First-principles data

As1 Ga2 In1 Sb2 (P3m1, no. 156), (0001)-plane biaxial strain: -2.4% / DFT-r2SCAN / density of states within about 0.2 eV of the Fermi level: 0.055 states/eV per atom / energy relative to the unstrained cell: 12.14 meV/atom / mean in-plane stress, positive in tension: -2.922 GPa
Na5InO4 (P2/m) / DFT-PBEsol / mean electron effective mass: 0.26 electron masses
MgCdGe4 (P2/m) / DFT (LDA) / volume: 21.0 Å³ per atom
Ti2TaC2 (C2/c) / OFR2 / volume: 12.4 Å³ per atom
Ba1 Pb3 S5 Se1 Sr2 (Cm, no. 8) / DFT-HSE06 / mean distance from S to its 6 nearest neighbours: 3.049 Å / mean distance from Se to its 6 nearest neighbours: 3.111 Å
NaBaSrO6I (R3) / MACE-MPA-0 (machine-learned potential) / lowest optical phonon at the zone centre (negative if imaginary): 75.33 cm⁻¹
rock-salt HfC (Fm-3m), +2% biaxial strain in the (111) plane / LDA+SOC / density of states within about 0.2 eV of the Fermi level: 0.147 states/eV per atom
inverse Heusler Fe2CoSi (F-43m, no. 216), (001)-plane biaxial strain: +1.5% / SCAN+rVV10 / volume: 10.7 Å³ per atom
SrAg2Zn (R-3m) / DFT-r2SCAN / resistivity times mean free path, ρλ (in the basal plane): 10.20 10⁻¹⁶ Ω m² / resistivity times mean free path, ρλ (along c): 25.78 10⁻¹⁶ Ω m²
tetragonal yttrium oxyfluoride, under +1.5% shear between [110] and [001] / CAM-B3LYP / calculated band gap: 9.65 eV [observed: unstrained YOF (R-3m): band gap = 7.2 eV (powder)]
Al1 C3 N1 Si3 (Pm, no. 6), fixed GaSi3C3N cell / DFT-PBEsol / calculated smallest direct gap: 3.150 eV
LuZnAsO (P4/nmm) / DFT-PBEsol / bulk modulus: 86 GPa